DFT results

Compound  Space group  measured  Theory  Result
CaVO2  No. 166  -  r2SCAN+U, by a search for non-collinear orders  net moment μ_net with unconstrained spin directions 0.00 μB per formula unit
LiYF4  No. 88  bulk modulus = 81 GPa (Voigt average of ultrasonic elastic constants)  r2SCAN meta-GGA  bulk elastic modulus 87 GPa